First-principles data

When ordered W0.5Mo0.5S0.5Se1.5 (space group P3m1, No. 156) (+4.5% shear strain between [1-100] and [11-20]) is calculated with GW (G₀W₀@LDA) (remark: doubtful), the calculated band gap is 0.92 eV.
We ran PBE0@PBE on δ-H3AlO3 (-2% biaxial strain in the (001) plane) and found that its calculated band gap is 8.62 eV.
When magnesium cadmium zinc oxide (MgCd2Zn3O6) (space group Cm, No. 8) (+3.6% biaxial strain in the (100) plane) is calculated with DFT (PBEsol), the calculated band gap is 0.44 eV.
When Zn2SbI (space group P-6m2, No. 187) (on the lattice of Zn2AsI) is calculated with DFT (PBEsol), the calculated band gap is 0.00 eV.
We ran PBEsol0 on ordered MgTi0.5Hf0.5O3 (space group R3, No. 146) and found that its calculated band gap is 6.22 eV.
When ordered Ga0.5Al0.5N (space group P3m1, No. 156) (-1.5% biaxial strain in the (0001) plane) is calculated with PBE+D3(BJ), the calculated band gap is 2.50 eV.
When Ca2PH (space group P-6m2) (at 6 GPa) is calculated with DFT (PBEsol), the calculated band gap is 1.31 eV.
When W3ReSe4Te4 (space group P3m1, No. 156) is calculated with r2SCAN+rVV10, the calculated band gap is 0.00 eV.
We ran DFT (PBEsol) on potassium niobium chloride (KNbCl6) (space group F-43m, No. 216) (+0.8% biaxial strain in the (001) plane) and found that its calculated band gap is 2.00 eV.
Measurements on AlP (F-43m) find a band gap of 2.5 eV (300 K). When zinc-blende AlP (space group F-43m) is calculated with HSE06 hybrid DFT, the calculated band gap is 2.34 eV.
We ran GW (G₀W₀@PBE) on cadmium zinc selenide (CdZn2Se3) (space group P3m1, No. 156) and found that its calculated band gap is 1.67 eV.
When a freestanding sheet of tin sulfide (SnS2) is calculated with HSE06 hybrid DFT, the calculated band gap is 2.37 eV.
We ran PBE+D3 on Sb2Se2Te (space group R3m, No. 160) (+2% biaxial strain in the (0001) plane, other dimensions held) and found that its calculated band gap is 0.26 eV.
When Au2HgPb (space group P-6m2) (at 0.5 GPa) is calculated with DFT-LDA, the calculated band gap is 0.00 eV.
When unstrained Ba2ZrTiO6 (alloy, Pm-3m) is measured, the band gap is 3.3 eV (diffuse reflectance). We ran GLLB-SC on Ba2ZrTiO6 (space group P4/mmm) (-1% biaxial strain in the (110) plane) and found that its calculated band gap is 3.77 eV.
When cadmium zinc tin oxide (CdZnSnO4) (space group Imma, No. 74) (-4.5% uniaxial strain along [100], other dimensions held) is calculated with HSE06@PBE, the calculated band gap is 2.22 eV.
When sodium magnesium arsenide (NaMgAs) (space group P4/nmm, No. 129) (-1.5% uniaxial strain along [100]) is calculated with DFT (PBEsol), the calculated band gap is 0.97 eV.
When Cs2PdC2 (space group P-3m1) is calculated with revPBE, the calculated band gap is 1.68 eV.
When magnesium zinc oxide (Mg5ZnO6) (space group P2/m, No. 10) (-3.6% uniaxial strain along [001], other dimensions held) is calculated with r2SCAN meta-GGA, the calculated band gap is 4.46 eV.
Experiment gives unstrained SnZnCu2Se4 (tetragonal, I-4) a band gap of 1.0 eV. We ran r2SCAN meta-GGA on stannite SnZnCu2Se4 (+1.6% uniaxial strain along [100]) and found that its calculated band gap is 0.00 eV.
We ran optB86b-vdW on the Li-Pt-In compound LiPtIn2 (space group Fm-3m, No. 225) and found that its calculated band gap is 0.00 eV.
When a freestanding sheet of Sb2Te3 (+1.5% biaxial strain in its plane) is calculated with HSE03, the calculated band gap is 0.79 eV.
When GeSi8C3 (space group Cm, No. 8) (-1% uniaxial strain along [001]) is calculated with DFT (PBE), the calculated band gap is 0.00 eV.
We ran r2SCAN meta-GGA on a freestanding sheet of GeSb2Se4 (+1.5% biaxial strain in its plane) (remark: doubtful: the gap is so narrow that the bands may be crossed or inverted) and found that its calculated band gap is 0.10 eV.
When Sc2VN3 (space group P-3m1) (+1.2% uniaxial strain along [11-20]) is calculated with DFT-LDA, the calculated band gap is 0.00 eV.
We ran rev-vdW-DF2 on barium titanium tin oxide (Ba2TiSnO6) (space group P4/mmm, No. 123) (-1.2% uniaxial strain along [001]) and found that its calculated band gap is 2.45 eV.
We ran r2SCAN meta-GGA on Sr3NCl3 (space group Pm-3m, No. 221) and found that its calculated band gap is 1.50 eV.
We ran DFT (PBEsol) on Rb2AgI3 (space group P-3m1) (on the lattice of K2AgI3) and found that its calculated band gap is 2.44 eV.
When AlB3N4 (space group Pm) (+1% uniaxial strain along [100]) is calculated with GW (G₀W₀@PBEsol), the calculated band gap is 4.29 eV.
In experiments on CdTe (P63mc), the band gap is 1.47 eV (film, UV-Vis absorption). We ran HSE06 hybrid DFT on hexagonal CdTe (started as wurtzite) and found that its calculated band gap is 1.40 eV.
When ordered SnZr0.5Ti0.5O3 (space group P4mm, No. 99) (at 2 GPa) is calculated with DFT (PBE), the calculated band gap is 1.63 eV.
We ran PBE+D3(BJ) on ordered Ti0.5Hf0.5S2 (space group P3m1, No. 156) and found that its calculated band gap is 0.29 eV.